{"formula": "WNi", "sg": "R-3m", "xc": "PBEsol", "density of states N(E) averaged over approximately EF ± 0.2 eV [states/eV per atom]": 1.083, "⟨vF⟩ [10⁵ m/s]": 4.263}
{"formula": "Ge5 Si4 Sn1", "sg": "I-4m2, tetragonal", "case": "+3% (001) biaxial strain", "xc": "PBE", "(001) out-of-plane strain [%]": -2.217}
{"formula": "C1 Ge1 Pb2", "sg": "P3m1, trigonal", "xc": "MACE-MPA-0 (machine-learned potential)", "lowest zone-centre optic mode frequency (negative when imaginary) [cm-1]": 15.15}
{"formula": "β-silicon nitride", "case": "ε_[11-20] = +1.2%, uniaxial", "measured": "unstrained Si3N4 (amorphous): band gap 5.0 eV (approximate value)", "xc": "GFN1-xTB (tight binding)", "calculated band-gap energy [eV]": 4.77}
{"formula": "rhenium ditelluride", "case": "ultrathin sheet", "xc": "CHGNet 0.3.0 (machine-learned potential)", "lowest zone-centre optic mode frequency (negative when imaginary) [cm-1]": 91.05}
{"formula": "ferroelectric lithium niobate", "sg": "R3c, rhombohedral", "xc": "WC", "energy per atom referenced to the C2/c structure [meV per atom]": -52.12}
{"formula": "In4SeS3", "sg": "Pm", "case": "+3.6% shear strain between [001] and [010]", "xc": "MS2", "remark": "doubtful: the k-points may have missed a band edge, or a crossing of bands", "electron band mass [mₑ]": 0.35}
{"formula": "Ag2 Cu1 Sn1", "sg": "Pmm2, orthorhombic", "xc": "PET-OMAD-S (machine-learned potential)", "lowest zone-centre optic mode frequency (negative when imaginary) [cm-1]": 67.84}
{"formula": "Al1 In3 P4", "sg": "P-43m, cubic", "measured": "Al1 In3 P4 (alloy, P63mc): band gap 2.05 eV (nanostructure, 300 K, cathodoluminescence)", "xc": "GW (G₀W₀@PBE)", "calculated minimum direct energy gap [eV]": 1.849}
{"formula": "Mo1 S4 Sn1", "sg": "P-3m1, trigonal", "xc": "LDA", "remark": "doubtful: it includes the strain energy of another functional's geometry", "formation enthalpy [eV/atom]": -0.55}
{"formula": "tin monoxide", "sg": "Fm-3m, cubic", "xc": "rVV10", "isotropic shear modulus μ (Hill approximation) [GPa]": 27.64, "VRH Young's modulus [GPa]": 75.56, "energy per atom referenced to the P4/nmm structure [meV per atom]": 402.7}
{"formula": "CuGaAsCl", "sg": "Cc", "case": "-0.75% uniaxial strain along [010]", "xc": "PBE", "strain energy [meV per atom]": 0.275, "uniaxial stress (+ tensile, − compressive) [GPa]": -0.456}